Calculated properties

With r2SCAN meta-GGA, we obtain for Ga1 Ir1 Mg1 O5 (P-1, triclinic) an average volume per atom of 10.1 A^3/atom.

With r2SCAN meta-GGA, we obtain for Co4 Fe4 Si3 (I-4m2, tetragonal) a magnetization M of 1.27 Bohr magnetons per atom.

Calculations on the Fe1 Pt1 Si1(100) surface (Pnma, orthorhombic) with r2SCAN meta-GGA yield a surface energy of 1.57 J/m².

With r²SCAN+U, we obtain for Ni1 O5 Sr3 (C2/c, monoclinic) a magnetization M of 0.00 Bohr magnetons per atom.

With r2SCAN meta-GGA, we obtain for Cr3 Cu1 Fe5 Ni3 O16 (Cm, monoclinic) an average volume per atom of 10.2 A^3/atom.

With r2SCAN meta-GGA, we obtain for the Gd1 O4 Ru1(011) surface (Pc, monoclinic) (remark: may be polar) a surface energy of 1.28 J/m².

Calculations on the C30H10O2N10S12(101) surface (P-1, triclinic) with r²SCAN+rVV10 yield a surface energy of 0.17 J/m².

With r²SCAN+rVV10, we obtain for B10 C1 Si3 (Cm, monoclinic) an enthalpy of formation of 0.03 eV atom⁻¹.

Calculations on C1 Fe2 Ge1 Th1 (P6_3/mmc, hexagonal) with r2SCAN meta-GGA yield a bulk modulus B of 119 GPa.

Calculations on Ba1 F2 Mo1 O3 (P-1, triclinic) with HSE06 hybrid DFT yield an enthalpy of formation of -2.79 eV atom⁻¹.

Calculations on Hg3(BH4)2Te2 (C2) with HSE06 with spin-orbit coupling yield a theoretical bandgap of 3.12 eV.

Calculations on Ag7 Pd21 Si12 (P-1, triclinic) (NM calculation) with r2SCAN meta-GGA yield an average volume per atom of 14.8 A^3/atom.

With r2SCAN meta-GGA, we obtain for Ag4 Ca3 Si3 (Cmc2_1, orthorhombic) an average volume per atom of 21.7 A^3/atom.

Calculations on Cu3 Fe8 O16 Zn1 (P1, triclinic) with r²SCAN+U yield a density of 5.34 g/cc and a decomposition energy ΔEd (compound minus competing phases) of 39 meV per atom.

With r²SCAN+rVV10, we obtain for rock salt magnesium selenide (Fm-3m, cubic) a density of 4.23 g/cc, a decomposition energy ΔEd (compound minus competing phases) of -720 meV per atom and an E_coh of 3.73 eV atom⁻¹. When it is measured, the density is 4.21 g/cm³ (rock salt). When MgSe (phase not stated) is measured, the cohesive energy is 662 kJ/mol (heats of formation).

Calculations on BiCrBPTe6 (P1) with r2SCAN meta-GGA yield an enthalpy of formation of -0.20 eV atom⁻¹.

With r2SCAN meta-GGA, we obtain for Ge1 Ta4 (P2_1/c, monoclinic) an enthalpy of formation of -0.14 eV atom⁻¹.

Calculations on beta-plumbous fluoride with r2SCAN meta-GGA yield an average volume per atom of 17.3 A^3/atom. In experiments on it, the volume is 17.38 Å³/atom (diffraction).

With r2SCAN meta-GGA, we obtain for Ba1 Cu2 S3 Sr1 (I4mm, tetragonal) a density of 4.20 g/cc, a decomposition energy ΔEd (compound minus competing phases) of 162 meV per atom and an E_coh of 4.28 eV atom⁻¹.

With r²SCAN+U, we obtain for Bi2NiMnO6 (R3) an enthalpy of formation of -1.50 eV atom⁻¹.

Calculations on LiPaUO6 (P321) with r2SCAN meta-GGA yield an enthalpy of formation of -3.33 eV atom⁻¹.

Calculations on CaFe8In4V2O24 (P-3m1) with r²SCANh yield a magnetization M of 0.00 Bohr magnetons per atom.

Calculations on Cr1 Ru4 (R-3m, rhombohedral) (double counting: fixed, bands: pbesol, kelvin: 600) with PBEsol+DMFT at 600 K with a fixed double counting, paramagnetic yield a DMFT gap in the paramagnetic phase of 0.0 eV, a DMFT mass renormalization of 1.35, an electronic specific heat coefficient γ per formula unit from dynamical mean-field theory of 15.8 mJ/(mol K²), a local magnetic moment at long times in dynamical mean-field theory of 0.72 μB and a DMFT local moment μ_loc (instantaneous) of 2.29 μB.

With r2SCAN meta-GGA, we obtain for La3 Sb1 Se4 Sr1 (R3, rhombohedral) a theoretical Eg (direct) of 1.38 eV.

With LDA, by the generalised Bloch theorem, we obtain for Sb1 Te3 V4 (P6_3/mmc, hexagonal) a spin-spiral energy gain over the lowest collinear state from the generalized Bloch theorem of 0.0 meV per magnetic atom.

Calculations on CuMgCdInSe4 (I-4) with an optimally tuned hybrid (PBE-based) yield a tuned percentage of short-range HF exchange of 32.8 % and a Wannier function spread (tuning orbital) of 6.29 Å².

With r²SCAN+rVV10, we obtain for Co1 Cu1 Ni1 S4 Sn1 (P2_1/c, monoclinic) an enthalpy of formation of -0.41 eV atom⁻¹.

With r²SCAN+rVV10, we obtain for Bi1 Cl5 Sn1 (P2_1/c, monoclinic) a density of 4.52 g/cc, a decomposition energy ΔEd (compound minus competing phases) of 8 meV per atom and an E_coh of 3.01 eV atom⁻¹.

With r²SCAN+U, we obtain for Ca1 F6 Mn2 (Pbcn, orthorhombic) a shear modulus μ of 31 GPa and a Young's modulus E of 81 GPa.

With r2SCAN meta-GGA, we obtain for the (301) surface of tetragonal Mo5Si3 (I4/mcm) a surface energy of 2.64 J/m².

Calculations on Ca1 Fe1 Mo1 (Cmcm, orthorhombic) with r2SCAN meta-GGA yield a magnetization M of 0.00 Bohr magnetons per atom.

Calculations on LiV2MoRh4Sb4 (P-42m) with r2SCAN meta-GGA yield an average volume per atom of 18.6 A^3/atom.